DFT results

Calculations on FeB-type MnB with PET-OMATPES (a learned potential that was trained on r²SCAN), at its own relaxed structure and not DFT's yield a volume of 8 Å³/atom. In experiments on it, the volume is 8.59 Å³/atom (300 K, diffraction). With r²SCAN+D4, we obtain for xenotime HoPO4 a volume of 12 Å³/atom. In experiments on it, the volume is 11.86 Å³/atom (diffraction). With HSE06+D3, we obtain for Cs2 Hg1 Se2 (space group Pbam, #55) a calculated least direct gap of 2.93 eV. In the lab, Cs2 Hg1 Se2 (Pbam) shows an optical gap of 2.9 eV (powder, diffuse reflectance onset). With r²SCAN+rVV10, we obtain for calomel (HgCl) (remark: the highest of several in any direction) a LO phonon at Γ of 275 cm⁻¹. Calculations on rock-salt EuTe with vdW-DF3-opt2 yield a longitudinal speed of sound of 3.24 km/s, a transverse speed of sound of 1.93 km/s and a Debye temperature of 190 K. In the lab, it shows a Debye temperature of 140 K (calorimetric, specific heat). With r²SCAN+rVV10, corrected for spin-orbit coupling, we obtain for IrAs3 (space group Im-3) a calculated band gap of 0.4 eV. Calculations on Rb5Li6B11O22 (space group C2) with B3LYP yield a calculated least direct gap of 6.39 eV. Calculations on β-K2SO4-type Tl2SeO4 with r²SCAN+rVV10, corrected for spin-orbit coupling yield a formation energy of -0.9 eV/atom. Measurements on Tl2SeO4 (Pnma) find a formation enthalpy of -151 kcal/mol (298 K). Calculations on Eu1 Se2 (space group I4/mcm, #140) with PBE yield a formation energy of -1.4 eV/atom. With revPBE, we obtain for F3 Mg1 Na1 (space group Pnma, #62) an isotropic shear modulus of 38.1 GPa, an isotropic Young's modulus of 94.3 GPa, an isotropic Poisson's ratio of 0.237, an elastic constant C11 of 114 GPa, an elastic constant C12 of 34.7 GPa and an elastic constant C13 of 37.2 GPa. Measurements on it find a shear modulus of 46.7 GPa (orthorhombic perovskite, single crystal, 298 K, isotropic average). Calculations on YAB (YAl3(BO3)4) (space group R32, #155) with HSE06 yield an elastic constant C33 of 273 GPa, an elastic constant C44 of 74.5 GPa and an elastic constant C66 of 102 GPa. In experiments on it, the C33 is 270.9 GPa (295 K, ultrasonic pulse-echo) and the C44 is 74.9 GPa (295 K, ultrasonic pulse-echo). With AM05, we obtain for cubic Laves phase GdFe2 a spin moment of Gd of 7.19 μB and a spin moment of Fe of 1.75 μB. With RPBE, we obtain for Co1 P3 (space group Im-3, #204) a volume of 15 Å³/atom. In experiments on Co1 P3 (Im-3), the volume is 14.33 Å³/atom (diffraction). With HSE06, we obtain for chalcopyrite CdSiP2 a calculated band gap of 2.0 eV. Measurements on CdSiP2 (I-42d) find a band gap of 2.2 eV. With PBE0, we obtain for CdI2-type CoI2 a volume of 35 Å³/atom. With PBE+D3, we obtain for InI (space group Cmcm) an electronic permittivity of 10.0. In experiments on it, the electronic permittivity is 7.7. Calculations on Se4 Sn2 Sr1 (space group Fdd2, #43) (structure relaxed with r2SCAN+rVV10) with G₀W₀@HSE06 (remark: it relaxed far from the starting structure) yield a calculated band gap of 2.4 eV. Calculations on Li2In2GeS6 (space group Cc) (on the r2SCAN structure) with r²SCANh yield a calculated least direct gap of 3.11 eV. Experiment gives it a band gap of 3.45 eV (powder). Calculations on B6 Ba1 (space group Pm-3m, #221) with rVV10 yield a bulk modulus of 146 GPa. With optB86b-vdW, we obtain for rutile-type FeF2 an isotropic shear modulus of 31.0 GPa, an isotropic Young's modulus of 84.6 GPa, an isotropic Poisson's ratio of 0.363, an elastic constant C11 of 116 GPa, an elastic constant C12 of 94.8 GPa and an elastic constant C13 of 87.6 GPa. Experiment gives it a C11 of 121.1 GPa (298 K), a C12 of 98.7 GPa (at 1.5 K) and a C13 of 93 GPa (at 1.5 K). Calculations on chrysoberyl (BeAl2O4) with HSEsol yield a static dielectric constant of 9. As measured, BeAl2O4 (Pnma) has a static permittivity of 8.93 (chrysoberyl). With rev-vdW-DF2, we obtain for B1 RbCl an isotropic shear modulus of 8.61 GPa, an isotropic Young's modulus of 22.1 GPa, an isotropic Poisson's ratio of 0.285, an elastic constant C11 of 43.1 GPa, an elastic constant C12 of 4.2 GPa and an elastic constant C13 of 4.2 GPa. Experimentally, it has a shear modulus of 7.73 GPa (rock salt, 300 K, Hill average from single-crystal stiffnesses, ultrasonic pulse), a Young's modulus of 21 GPa (cubic, polycrystal, 293 K), a Poisson's ratio of 0.295 (rock salt, 298 K, Hill average of single-crystal elastic constants, ultrasonic pulse), a C11 of 36.45 GPa (rock salt, single crystal) and a C12 of 6.45 GPa (300 K). With optB86b-vdW, we obtain for CsCl-type TlBr (space group Pm-3m) a calculated band gap of 1.8 eV. As measured, it has a band gap of 2.68 eV. Calculations on beta-GaS (space group P63/mmc) with BEEF-vdW yield a bulk modulus of 26 GPa. As measured, it has a bulk modulus of 37 GPa. Calculations on Cs2KMnF6 (space group Fm-3m) with rVV10 yield a formation energy of -2.9 eV/atom. Calculations on Co3 Nb1 (space group P63mc, #186) with vdW-DF-cx yield a volume of 12 Å³/atom. With r²SCAN+D3, we obtain for α-Co2Si a formation energy of -0.4 eV/atom. Experiment gives it a formation enthalpy of -27.6 kcal/mol (298 K, listed as formation energy). With vdW-DF3-opt2, we obtain for Ag1 Cs2 S4 V1 (space group Fddd, #70) a lattice constant a of 5.782 Å, a lattice constant b of 13.894 Å and a lattice constant c of 23.835 Å. In experiments on it, a = 5.846, b = 13.943, c = 24.241 Å (diffraction, on the paper's own axes). With r²SCAN0, we obtain for C15 GdIr2 a lattice constant a of 7.530 Å. In experiments on it, a = 7.55 Å (diffraction). Calculations on Pr1 Pt1 (space group Pnma, #62) with LAK yield a volume of 26 Å³/atom. With optB86b-vdW, we obtain for Cl1 Nb1 O8 Pb2 Se2 (space group P21, #4) a lattice constant a of 8.486 Å, a lattice constant b of 5.436 Å, a lattice constant c of 10.733 Å and a cell angle β of 111.37 degrees. With optB88-vdW, we obtain for B2 Nd3 Ni13 (space group P6/mmm, #191) a longitudinal speed of sound of 5.32 km/s, a transverse speed of sound of 2.81 km/s and a Debye temperature of 395 K. In experiments on it, the Debye temperature is 285.9 K (calorimetric).